First-principles data

At the DFT-r2SCAN level, Pb₃ZnSi₂ (space group Pn-3m) shows a V/N of 27 Å3/atom.

According to DFT-r2SCAN, a neutral Zr vacancy in Zr2VSi2 (space group P4/mbm) (30-atom cell) has an average nearest-neighbor outward relaxation at the defect site of -0.074 Å and a largest displacement of a host atom of 0.145 Å.

At the DFT-r2SCAN level, the (110) surface of Mn3Co (space group Fm-3m) (7.9 Å film) shows a surface energy of 1.8 J/m².

According to r2SCAN-L, NiZr₄P (space group P4/mcc) has an electronic DOS in a window of about ±0.4 eV centered on the Fermi energy of 0.922 states/eV per atom.

According to DFT-HSE06, MnP-type PdGe (space group Pnma) has a computed Eg of 0.0 eV.

At the HSE06+D3(BJ) level, a neutral Te vacancy (site 1 of 6) in Bi2Sb4Se3Te6 (space group P3m1) (45-atom cell, from the pure elements) (remark: doubtful: it includes the strain energy of another functional's geometry) shows a formation energy of 2.2 eV.

According to optB88-vdW, a (100)-oriented surface of IrY₂Si₂ (space group P4/mbm) (thickness t = 12.9 Å) has a computed Eg of 0.0 eV.

At the DFT-HSE06 level, a (11-20)-oriented surface of RhNaS₂ (space group P-3m1) (thickness t = 3.6 Å) shows a computed Eg of 0.0 eV.

At the DFT-HSE06 level, a (001)-oriented surface of Al₄CrHf (space group Pmma) (thickness t = 6.6 Å) shows a net magnetization of 0.6 Bohr magnetons per atom.

At the HSEsol level, As substituting for O (5-fold site) in Cs3ReO4 (space group Imm2) (6.25% As) shows a computed energy of the lowest unoccupied state relative to the highest occupied state of 1.304 eV and a net spin magnetisation per cell of 1 μB.

According to DFT-PBEsol, Ga₃BNAs₃ (space group Cm) has a V/N of 17 Å3/atom.

According to MGGAC, the point defect Bi_{Lu} in scheelite lutetium vanadate (1-in-8 replacement) has a computed largest gap near EF of 2.632 eV and a computed energy of the lowest unoccupied state relative to the highest occupied state of 2.632 eV. When undoped LuVO4 (I41/amd) is measured, the band gap is 3.87 eV (luminescence excitation spectra).

According to r2SCAN+rVV10, the point defect Au_{Rh} in Rh₃ZrB (space group Pm-3m) (1-in-24 replacement) has an energy of substitution of 2.7 eV.

According to DFT-PBEsol, the neutral point defect v_{Ba} (next to 8 Ba, 3 Ge and 4 Sn) in SnBa₂Ge (space group P2₁/m) (32 atoms per supercell, pure elements as reference) has a formation energy of 2.3 eV.

At the DFT (LDA) level, the (11-20) surface of Na2SrO2 (space group P-3m1) (7.5 Å film) (remark: doubtful: it includes the strain energy of another functional's geometry) shows a surface energy of 1.0 J/m².

At the TM level, a (010)-oriented surface of RuNbP (space group Pnma) (thickness t = 3.7 Å) shows an electronic DOS in a window of about ±0.2 eV centered on the Fermi energy of 0.979 states/eV per atom.

According to DFT-HSE06, CuNi₃Co₆ (space group Amm2) has an electronic DOS in a window of about ±0.4 eV centered on the Fermi energy of 0.261 states/eV per atom, a spin polarization near the Fermi level of -20.53 % and a largest on-site spin moment of 2.154 μB.

At the DFT-r2SCAN level, Pb substituting for Sn (site 1 of 3) in Sn5HgSe6 (space group C2/m) (1 in 15) shows a cell parameter a of 7.313 Å, a b-axis length of 12.68 Å, a length of lattice vector c of 7.344 Å, an average nearest-neighbor distance at the 6-coordinate dopant site of 3.045 Å and a change in cell volume per atom of 0.447 %.

According to AM05, W₃Ta₃SiGe₂ (space group P-6) has a computed Eg of 0.0 eV.

According to DFT-PBEsol, Ca2Pd3Pt3Al4 (space group Cmmm) (remark: doubtful) has an electronic DOS in a window of about ±0.4 eV centered on the Fermi energy of 0.269 states/eV per atom.

At the DFT-HSE06 level, the neutral point defect v_{Pt} (site 2 of 3) in Cu₃Pt₅ (space group R-3m) (simulation box of 32 atoms) shows an electronic DOS in a window of about ±0.4 eV centered on the Fermi energy of 0.444 states/eV per atom.

According to DFT-PBEsol, GaCuPdY₃Mg₃ (space group P3) has an electronic DOS in a window of about ±0.4 eV centered on the Fermi energy of 0.734 states/eV per atom.

At the DFT-PBEsol level, the point defect Bi_{Ge} (site 2 of 3) in calcium metagermanate wollastonite (space group P-1) (1-in-6 replacement) shows a net spin magnetisation per cell of 1 μB and a largest on-site spin moment of 0.343 μB.

According to r2SCAN+rVV10, the neutral point defect Sc_{Y} (site 3 of 3) in GaSc₂Y₃N₆ (space group Cm) (36 atoms per supercell, pure elements as reference) has a formation energy of -0.3 eV.